{"compound": "LaLiGa3", "space_group": "I-4m2, no. 119", "method": "PET-MAD-S 1.6 (machine-learned potential)", "remark": "without LO-TO splitting", "maximum zone-center phonon frequency (no LO-TO splitting) [cm^-1]": 357}
{"compound": "Cd4SSe2Te", "space_group": "Cm", "system": "-2% uniaxial strain along [010]", "method": "DFT (PBE)", "electron effective mass m* [m₀]": 0.06}
{"compound": "Nb5Se4", "space_group": "I4/m", "method": "DFT (PBEsol)", "volume [Å^3/atom]": 18.3}
{"compound": "Ba2ZrTiO6", "space_group": "Amm2, no. 38", "system": "+3% biaxial strain in the (001) plane, other dimensions held", "method": "DFT (PBEsol)", "reciprocal of the direction-averaged inverse hole effective mass [m₀]": 1.287, "strain energy [meV per atom]": 25.19, "average in-plane normal stress (+ tensile, − compressive) [GPa]": 9.265}
{"compound": "A-type Y2O3", "space_group": "P-3m1, no. 164", "method": "PET-OMat-S (machine-learned potential)", "elastic stiffness constant C44 [GPa]": 73.05, "νH": 0.369, "vL (polycrystal) [km/s]": 5.986, "polycrystalline shear wave velocity [km/s]": 2.725, "elastic Debye temperature θD [K]": 381.8, "experiment": "Y2O3 (Ia-3): Poisson's ratio = 0.29 (Raytran commercial grade), longitudinal speed of sound = 6.931 km/s (polycrystal, 99.7% dense, ultrasonic), transverse speed of sound = 3.67 km/s (polycrystal, 99.99% dense, ultrasonic pulse-echo); Y2O3 (bixbyite, Ia-3): Debye temperature = 460 K"}
{"compound": "MoSSe", "space_group": "P3m1, no. 156", "method": "PBE+D3(BJ)", "volume [Å^3/atom]": 18.5}
{"compound": "Al3B3N5P", "space_group": "P-6m2, no. 187", "method": "rev-vdW-DF2", "theoretical Eg [eV]": 0.22}
{"compound": "AlB3As4", "space_group": "P-6m2, no. 187", "method": "r2SCAN+rVV10", "electron effective mass m* [m₀]": 0.31}
{"compound": "ordered W0.75Mo0.25S2", "space_group": "P-6m2, no. 187", "method": "r2SCANh", "theoretical Eg [eV]": 1.46, "experiment": "W0.75Mo0.25S2 (alloy, P63/mmc): optical gap = 1.9 eV (1 layer, reflectance contrast at room temperature)"}
{"compound": "Mg2WGeO6", "space_group": "R3", "method": "r2SCAN meta-GGA", "electron effective mass m* [m₀]": 4.29}
{"compound": "ZrSSe", "system": "two-dimensional crystal", "method": "GFN1-xTB (tight binding)", "remark": "without LO-TO splitting", "maximum zone-center phonon frequency (no LO-TO splitting) [cm^-1]": 271}
{"compound": "W2MoReS8", "space_group": "P3m1, no. 156", "system": "+1.6% biaxial strain in the (11-20) plane, other dimensions held", "method": "PBE+D3(BJ)", "density of states within about 0.4 eV of the Fermi energy [states/eV per atom]": 0.257, "strain energy [meV per atom]": 3.436, "average in-plane normal stress (+ tensile, − compressive) [GPa]": 2.051}
{"compound": "NbMo", "space_group": "Cmmm, no. 65", "system": "-2% biaxial strain in the (001) plane", "method": "MACE-MPA-0 (machine-learned potential)", "volume [Å^3/atom]": 16.5}
{"compound": "rhombohedral BaTiO3", "system": "-1.5% biaxial strain in the (0001) plane", "method": "DFT (PBEsol)", "lowest zone-centre optic mode frequency (negative when imaginary) [cm^-1]": 171.7, "mean high-frequency relative permittivity": 6.161, "long-wavelength index of refraction (isotropic average)": 2.482, "birefringence (ne − no)": -0.061, "experiment": "BaTiO3 (phase not stated): size of the birefringence = 0.056 (single crystal, at 546 nm, flux-grown, ferroelectric phase); unstrained BaTiO3 (P4mm): electronic permittivity = 5.8 (square of refractive index); unstrained BaTiO3 (phase not stated): refractive index = 2.4 (single crystal, at 589 nm, described as isotropic)"}
{"compound": "NbS2", "system": "two-dimensional crystal, on the lattice of NbSe2", "method": "WC", "density of states within about 0.2 eV of the Fermi energy [states/eV per atom]": 1.072}
{"compound": "Mn4Ga3Al", "space_group": "Pmmm", "method": "MACE-MPA-0 (machine-learned potential)", "Hill-averaged shear modulus GH [GPa]": 59.70, "VRH-averaged elastic modulus E [GPa]": 155.3}